Calculated properties

formula & space group & system & method & remark & result & lab value \\
\hline
Pb3 Se2 Sn1 Te2(100) & C2/m, monoclinic & 21.6 Å film & PBEsol & - & specific surface energy 0.4 J/m2 & - \\
MgZnGeS4 & Imma & - & HSE06+D3(BJ) & - & theoretical band gap E$_g$ 0.9 eV & - \\
ordered Mg$_{0.5}$Zn$_{0.5}$Se & P6$_3$mc, hexagonal & - & PBE & - & directionally averaged hole effective mass (harmonic mean) 0.342 m0; G$_H$ 19.78 GPa; polycrystalline Young's modulus (Hill) 52.44 GPa; C11 78.17 GPa; C12 38.73 GPa & - \\
ordered InGa$_{0.5}$Al$_{0.5}$O$_3$ & P-6m2, hexagonal & neutral Al antisite on the In site, 30-atom cell & PBE & - & mean outward relaxation of the nearest neighbours around the defect -0.194 Å; maximum host-atom displacement 0.197 Å & - \\
Fe1 Nb1 Zn2(110) & P4/mmm, tetragonal & 5.8 Å film & PBE & - & magnetization M 0.6 Bohr magnetons per atom & - \\
InNbSe2Te2 & P2/m & Cl substituting for Te, 1 in 8 & rev-vdW-DF2 & doubtful: it includes the strain energy of another functional's geometry & ΔE$_{sub}$ -1.5 eV & - \\
ordered In$_{0.5}$Ga$_{0.5}$P$_{0.5}$As$_{0.5}$ & R3m, rhombohedral & neutral In antisite on the As site, under -0.75% of biaxial strain in the (0001) plane (on the ordered crystal's own axes), 28-atom cell & PBE & - & mean outward relaxation of the nearest neighbours around the defect 0.122 Å; maximum host-atom displacement 0.138 Å & - \\
Ga2AlAs2Sb & Imm2 & (010) surface, 4.1 Å film & PBEsol & - & specific surface energy 0.5 J/m2 & - \\
In1 N3 Sc1 Y1(110) & I4mm, tetragonal & 7.1 Å film & SevenNet-0 (machine-learned potential) & - & specific surface energy 0.8 J/m2 & - \\
Ag5 Cl2 P1 S4 & Amm2, orthorhombic & Si-for-P substitution, 1 in 4 & PBEsol & - & ΔE$_{sub}$ -0.6 eV & - \\
O4 Ti1 Zn2 & P4$_3$22, tetragonal & Bi-for-Ti substitution, 1 in 4 & PBEsol & doubtful & theoretical widest band gap in the vicinity of the Fermi level 0.852 eV & undoped O4 Ti1 Zn2 (cubic inverse spinel, Fd-3m): optical gap = 3.56 eV (direct Tauc plot, phase assigned within multiphase powder, diffuse reflectance Tauc plot) \\
Cu1 Sn4 & Ccce, orthorhombic & - & MACE-MPA-0 (machine-learned potential) & - & volume 25 Å³/atom & - \\
ordered Ge$_{0.75}$Si$_{0.25}$O$_2$ & P2/m, monoclinic & In-for-Si substitution, 1 in 4 & r²SCANh & doubtful: the moment doesn't fit the electron count, so bands are partly filled on this k-mesh & theoretical widest band gap in the vicinity of the Fermi level 2.767 eV; theoretical E$_{LUMO}$ − E$_{HOMO}$ 0.000 eV; net spin magnetisation per cell 0.750 Bohr magnetons; maximum atom-resolved spin moment 0.083 Bohr magnetons & - \\
pyrite-type PdSe$_2$(111) & - & 7.3 Å film & PBE & - & work function Φ 5.4 eV & PdSe2 (puckered pentagonal layered, Pbca): work function = 4.88 eV (film, 20 layers, Kelvin probe force microscopy) \\
ScZnInO4 & R3m & (11-20) surface, 8.6 Å film & LDA & - & E$_{vac}$ − E$_{CBM}$ 4.1 eV & - \\
Ge2 Si4 W3 & Fmm2, orthorhombic & neutral vacancy on the Ge sublattice, 27-atom cell & vdW-DF & - & average DOS within approximately ±0.4 eV of the Fermi level 0.345 states/eV per atom & - \\
ordered AlP$_{0.6}$Sb$_{0.4}$ & I-4m2, tetragonal & neutral vacancy on the Al sublattice (site 1 of 3), 30-atom cell, from the pure elements & MACE-MPA-0 (machine-learned potential) & - & formation enthalpy 2.1 eV & - \\
Al1 Ga4 In1 N6 & Cm, monoclinic & neutral vacancy on the Ga sublattice (site 2 of 4), 36-atom cell, from the pure elements & LDA & - & formation enthalpy 8.1 eV & - \\
ordered Zr$_{0.5}$Ti$_{0.5}$Cl$_4$ & P2, monoclinic & - & PBE+D3(BJ) & doubtful & effective mass of electrons 5.56 m0 & - \\
ordered TiGa$_{0.5}$Al$_{0.5}$(110) & Pmmm, orthorhombic & 11.6 Å film & r2SCAN & - & work function Φ 4.3 eV & - \\
cubic Mg$_2$Ge(311) & - & 13.4 Å film & PET-OMat-S (machine-learned potential) & - & specific surface energy 1.0 J/m2 & - \\
Ta2 W3(010) & Fmmm, orthorhombic & 6.8 Å film & PBE & - & theoretical band gap E$_g$ 0.0 eV & - \\
Ge1 Si1 Sn1 & C2/m, monoclinic & - & PBEsol & - & heat of formation 0.1 eV per atom & - \\
B2 Mg1 O6 Sr2(100) & C2/m, monoclinic & 3.9 Å film & PBEsol & - & mean distance to the closest neighbouring atom 1.649 Å; slab thickness d between the centres of the outermost atoms 3.785 Å; shortest interatomic contact 1.366 Å & - \\
Cd1 Cr2 S4 & I4$_1$/amd, tetragonal & Fe-for-Cd substitution, 1 in 4 & HSE06 & - & theoretical E$_{LUMO}$ − E$_{HOMO}$ 1.962 eV; net spin magnetisation per cell 28 Bohr magnetons; maximum atom-resolved spin moment 3.545 Bohr magnetons & - \\
Mg1 O1(001) & - & 10.6 Å film & rigid-ion Morse (force field) & - & specific surface energy 1.1 J/m2 & surface energy = 1.2 J/m² (rock-salt, (001) face) \\
C1 N2 Ta6 & P-31m, trigonal & F-for-N substitution, 1 in 6 & PBE & - & unit-cell parameter a 5.378 Å; cell parameter along the c axis 4.962 Å; average nearest-neighbor distance at the 6-coordinate dopant site 2.306 Å; relative change in volume per atom 1.522 % & - \\
Bi1 Sb3 Se2 Te4 & Cm, monoclinic & neutral Bi antisite on the Se site (6-fold site), 30-atom cell, from the pure elements & SevenNet-0+D3(BJ) (machine-learned potential) & - & formation enthalpy 0.9 eV & - \\
TaSnSe4 & P-3m1 & - & rev-vdW-DF2 & - & average DOS within approximately ±0.4 eV of the Fermi level 0.351 states/eV per atom & - \\
BaSrTi2O6 & P4/mmm & - & PBEsol & - & heat of formation -3.2 eV per atom & - \\
ordered W$_{0.5}$Mo$_{0.5}$(010) & Cmmm, orthorhombic & 4.4 Å film & EAM (force field) & - & specific surface energy 2.4 J/m2 & - \\
Bi1 K2 O6 Ta1 & Fm-3m, cubic & - & r2SCAN & - & volume 14 Å³/atom & - \\